DFT results

Cd4Zn3S7 (Imm2), Se substituting for S (site 1 of 7), 14.3% Se | HSE06 | theoretical widest gap near the Fermi level: 2.123 eV | theoretical gap between filled and empty levels: 2.123 eV
triclinic Cu₂STe₂Zr (P1̄, triclinic) | HSE06 | theoretical widest gap near the Fermi level: 0.827 eV | theoretical gap between filled and empty levels: 0.827 eV
Ba3Ti2MnO9 (P-3m1), neutral Li interstitial, 45-atom cell | vdW-DF2 | theoretical widest gap near the Fermi level: 1.182 eV | theoretical gap between filled and empty levels: 0.000 eV
trigonal Al₂Ca₂Se₅ (P3̄m1, trigonal), neutral v_Se (6-fold site), 36 atoms per supercell | PBEsol0 | theoretical widest gap near the Fermi level: 0.884 eV | theoretical gap between filled and empty levels: 0.000 eV
monoclinic Cd₂Te₃Zn (C2, monoclinic), Bi_Cd (site 1 of 3), 25% Bi substitution | TASK | theoretical widest gap near the Fermi level: 0.938 eV | theoretical gap between filled and empty levels: 0.000 eV
orthorhombic Fr₂GeP₂ (Ibam, orthorhombic), neutral Ge_P, 30 atoms per supercell | CAM-B3LYP | theoretical widest gap near the Fermi level: 3.681 eV | theoretical gap between filled and empty levels: 3.681 eV | net spin moment of the cell: 1 μB | largest spin moment on one atom: 0.312 μB
perovskite BaO₃Sn, Pt_Sn, site fraction 1/7 | DSH | theoretical widest gap near the Fermi level: 3.937 eV | theoretical gap between filled and empty levels: 3.937 eV; vs measured: undoped BaO3Sn (perovskite, Pm-3m): band gap 3.1 eV
Cs2NaBiCl6 (Fm-3m), neutral Bi interstitial, 30-atom cell | HSE06 | theoretical widest gap near the Fermi level: 2.471 eV | theoretical gap between filled and empty levels: 0.000 eV; vs measured: undoped Cs2NaBiCl6 (Fm-3m): optical gap 3.42 eV (UV-vis absorption)
triclinic Al₃As₅Ga₄P₂ (P1, triclinic), Ge_P (next to 2 Al and 2 Ga), site fraction 1/4 | r²SCAN | theoretical widest gap near the Fermi level: 1.523 eV | theoretical gap between filled and empty levels: 0.000 eV
chalcopyrite As₂CdSi, vanadium incorporated on the Cd sublattice, site fraction 1/8 | HSE06 | theoretical widest gap near the Fermi level: 0.782 eV | theoretical gap between filled and empty levels: 0.000 eV | net spin moment of the cell: 3 μB | largest spin moment on one atom: 2.599 μB; vs measured: undoped As2CdSi (chalcopyrite, I-42d): band gap 1.55 eV
monoclinic Gd₂O₃ (C2/m, monoclinic), Sc_Gd (site 1 of 3), 8.33% Sc substitution | TASK | theoretical widest gap near the Fermi level: 4.823 eV | theoretical gap between filled and empty levels: 4.823 eV; vs measured: Gd2O3 (C2/m): optical gap 5.1 eV (roughly, at an unstated temperature, by electron energy-loss spectroscopy, on a thinned polycrystal)
rhombohedral AgC₂N₂Na (R3̄m, rhombohedral), Hg_Ag, site fraction 1/4 | LDA | theoretical widest gap near the Fermi level: 1.846 eV | theoretical gap between filled and empty levels: 0.000 eV